## delafossite silver gallium oxide (R3̄m), germanium-for-oxygen substitution, 1 in 14
DFT (r2SCAN) results
length of lattice vector a: 2.998 angstrom
c-axis lattice parameter: 19.67 angstrom
average nearest-neighbor distance at the 4-coordinate dopant site: 2.516 angstrom
change in average atomic volume: 6.048 %

## YNi₃AlB (P6/mmm)
DFT (r2SCAN) results
length of lattice vector a: 5.178 angstrom
c-axis lattice parameter: 6.653 angstrom

## ScInW2O8 (P-3m1), Mo substituting for W, 16.7% Mo
hybrid DFT (HSE06) results
length of lattice vector a: 5.839 angstrom
c-axis lattice parameter: 7.567 angstrom
average nearest-neighbor distance at the 4-coordinate dopant site: 1.754 angstrom
change in average atomic volume: -0.201 %

## Mn₂FeGaC (P2/m), nitrogen-for-carbon substitution, 1 in 6
DFT (r2SCAN) results
length of lattice vector a: 3.735 angstrom
lattice parameter b: 4.012 angstrom
c-axis lattice parameter: 4.011 angstrom
average nearest-neighbor distance at the 6-coordinate dopant site: 1.964 angstrom
change in average atomic volume: 0.028 %

## Rb₂Zn₂OS₂ (C2/m)
DFT (r2SCAN) results
length of lattice vector a: 12.03 angstrom
lattice parameter b: 3.921 angstrom
c-axis lattice parameter: 7.641 angstrom

## trirutile zinc tantalate, hafnium-for-tantalum substitution, 1 in 8
DFT (r2SCAN) results
length of lattice vector a: 4.751 angstrom
c-axis lattice parameter: 9.237 angstrom
average nearest-neighbor distance at the 6-coordinate dopant site: 2.070 angstrom
change in average atomic volume: 1.023 %

## Ca₂Zn₇In (C222), lithium-for-zinc substitution (site 3 of 5), 1 in 21
DFT (r2SCAN) results
length of lattice vector a: 6.065 angstrom
lattice parameter b: 6.060 angstrom
c-axis lattice parameter: 10.68 angstrom
average nearest-neighbor distance at the 4-coordinate dopant site: 2.753 angstrom
change in average atomic volume: 0.841 %

## Ga₄P₃Sb (P1), tellurium-for-antimony substitution, 1 in 4
DFT (r2SCAN) results
length of lattice vector a: 3.973 angstrom
lattice parameter b: 6.897 angstrom
c-axis lattice parameter: 6.915 angstrom
average nearest-neighbor distance at the 4-coordinate dopant site: 2.676 angstrom
change in average atomic volume: 0.625 %

## chalcopyrite silver aluminum telluride, tantalum-for-aluminum substitution, 1 in 8
DFT (r2SCAN) results
length of lattice vector a: 6.377 angstrom
c-axis lattice parameter: 12.19 angstrom
average nearest-neighbor distance at the 4-coordinate dopant site: 2.713 angstrom
change in average atomic volume: 0.793 %

## TiNbSi (P31m), tungsten-for-titanium substitution, 1 in 9
DFT (r2SCAN) results
length of lattice vector a: 6.812 angstrom
c-axis lattice parameter: 3.537 angstrom
average nearest-neighbor distance at the 12-coordinate dopant site: 2.827 angstrom
change in average atomic volume: -0.290 %

## Zr₂Ni₂Ag (P4/mbm), aluminum-for-nickel substitution, 1 in 12
DFT (r2SCAN) results
length of lattice vector a: 7.112 angstrom
c-axis lattice parameter: 3.302 angstrom
average nearest-neighbor distance at the 9-coordinate dopant site: 2.775 angstrom
change in average atomic volume: 1.441 %

## CoNi₃GeSi₃ (R3), aluminum-for-germanium substitution, 1 in 4
DFT (r2SCAN) results
length of lattice vector a: 6.307 angstrom
c-axis lattice parameter: 7.822 angstrom
average nearest-neighbor distance at the 13-coordinate dopant site: 2.574 angstrom
change in average atomic volume: -0.488 %

## Hf₃RuCu₂ (P4/mmm)
DFT (r2SCAN) results
length of lattice vector a: 3.224 angstrom
c-axis lattice parameter: 9.639 angstrom
D_calc: 12.65 g/cc
nearest-neighbor distance averaged over all atoms: 2.782 angstrom
shortest interatomic distance: 2.777 angstrom

## Ba₄NiSbO₈ (P2/m)
DFT (r2SCAN) results
length of lattice vector a: 5.767 angstrom
lattice parameter b: 5.754 angstrom
c-axis lattice parameter: 7.153 angstrom

## NbAgGa₂ (P4/mmm)
DFT (r2SCAN) results
length of lattice vector a: 4.135 angstrom
c-axis lattice parameter: 3.782 angstrom

## TaNbC₂ (P4/nmm)
DFT (r2SCAN) results
length of lattice vector a: 3.163 angstrom
c-axis lattice parameter: 8.940 angstrom

## BiCo₂F₉ (P321)
DFT (r2SCAN) results
remark: not the ground state; doubtful: the cell's symmetry or starting geometry may have kept it from a lower structure
length of lattice vector a: 5.067 angstrom
c-axis lattice parameter: 7.292 angstrom

## silver indium selenide (C2/m)
DFT (PBEsol) results
length of lattice vector a: 6.829 angstrom
lattice parameter b: 3.941 angstrom
c-axis lattice parameter: 6.838 angstrom
D_calc: 7.285 g/cc
nearest-neighbor distance averaged over all atoms: 2.787 angstrom
average nearest-neighbor distance around In (CN = 6): 2.790 angstrom
expt.: AgInSe2 (chalcopyrite, I-42d): density = 5.81 g/cm³ (X-ray)

## YIr₂P₂, (100) slab, about 8 Å thick (on the ordered crystal's own axes)
DFT (PBEsol) results
length of lattice vector a: 4.076 angstrom
lattice parameter b: 9.492 angstrom
nearest-neighbor distance averaged over all atoms: 2.447 angstrom
vertical height h between the lowest and highest atoms: 6.610 angstrom

## lithium oxide (Fm3̄m), silicon-for-oxygen substitution, 1 in 16
DFT (r2SCAN) results
length of lattice vector a: 4.680 angstrom
average nearest-neighbor distance at the 8-coordinate dopant site: 2.339 angstrom
change in average atomic volume: 7.238 %

## Ag₃PSe₄ (Pmn2₁), tin-for-phosphorus substitution, 1 in 4
DFT (r2SCAN) results
length of lattice vector a: 8.008 angstrom
lattice parameter b: 7.407 angstrom
c-axis lattice parameter: 6.721 angstrom
average nearest-neighbor distance at the 4-coordinate dopant site: 2.535 angstrom
change in average atomic volume: 2.216 %

## BaSrNCl (R3m)
hybrid DFT (HSE06) results
length of lattice vector a: 3.978 angstrom
c-axis lattice parameter: 22.13 angstrom

## Ba₂MgZn₃Si₄ (P4̄m2), lithium-for-zinc substitution (4-fold site), 1 in 12
DFT (r2SCAN) results
length of lattice vector a: 4.464 angstrom
c-axis lattice parameter: 10.79 angstrom
average nearest-neighbor distance at the 4-coordinate dopant site: 2.742 angstrom
change in average atomic volume: 0.673 %

## magnesium orthosilicate (P3̄m1)
hybrid DFT (HSE06) results
length of lattice vector a: 5.947 angstrom
c-axis lattice parameter: 4.775 angstrom
D_calc: 3.195 g/cc
nearest-neighbor distance averaged over all atoms: 1.767 angstrom
average nearest-neighbor distance around Si (CN = 4): 1.642 angstrom
expt.: Mg2SiO4 (olivine, Pnma): density = 3.224 g/cm³ (single crystal, 298 K, bulk density of crystal)

## MoP2 (Cmc21)
DFT (r2SCAN) results
length of lattice vector a: 3.160 angstrom
lattice parameter b: 11.20 angstrom
c-axis lattice parameter: 5.004 angstrom
expt.: a = 3.13, b = 11.12 Å (single crystal, single-crystal X-ray diffraction, on the paper's own axes)

## MgCuSnS4 (Imma), Zn substituting for Mg, 1 in 4
DFT (r2SCAN) results
length of lattice vector a: 7.218 angstrom
lattice parameter b: 7.416 angstrom
c-axis lattice parameter: 10.30 angstrom
average nearest-neighbor distance at the 6-coordinate dopant site: 2.510 angstrom
change in average atomic volume: -0.757 %

## NbO (Pm-3m)
DFT (r2SCAN) results
length of lattice vector a: 4.217 angstrom
D_calc: 7.237 g/cc
nearest-neighbor distance averaged over all atoms: 2.108 angstrom
shortest interatomic distance: 2.108 angstrom
expt.: a = 4.211 Å (cubic), density = 7.3 g/cm³ (cubic, theoretical density)

## Ba2GeSe4 (P21/m)
DFT (r2SCAN) results
length of lattice vector a: 7.103 angstrom
lattice parameter b: 7.138 angstrom
c-axis lattice parameter: 9.203 angstrom
expt.: a = 6.996, b = 7.094, c = 9.174 Å (diffraction structure determination, on the paper's own axes)

## rhombohedral aluminum carbide, fluorine-for-carbon substitution (6-fold site), 1 in 21
DFT (r2SCAN) results
length of lattice vector a: 3.372 angstrom
c-axis lattice parameter: 24.84 angstrom
change in average atomic volume: 1.753 %

## β-tellurium monoiodide, bismuth-for-tellurium substitution (5-fold site), 1 in 12
r2SCAN+D3(BJ) results
length of lattice vector a: 15.71 angstrom
lattice parameter b: 4.227 angstrom
c-axis lattice parameter: 12.24 angstrom
average nearest-neighbor distance at the 5-coordinate dopant site: 3.169 angstrom
change in average atomic volume: 0.168 %

## Hf₆PtTe₂ (P6̄2m)
DFT (r2SCAN) results
length of lattice vector a: 7.679 angstrom
c-axis lattice parameter: 3.701 angstrom
D_calc: 13.37 g/cc
nearest-neighbor distance averaged over all atoms: 2.827 angstrom
shortest interatomic distance: 2.661 angstrom

## Hf4AuZn3 (Pmm2), Sc substituting for Hf (next to 2 Au, 6 Hf and 5 Zn), 1 in 16
DFT (r2SCAN) results
length of lattice vector a: 3.307 angstrom
lattice parameter b: 4.166 angstrom
c-axis lattice parameter: 10.76 angstrom
average nearest-neighbor distance at the 13-coordinate dopant site: 3.084 angstrom
change in average atomic volume: 0.197 %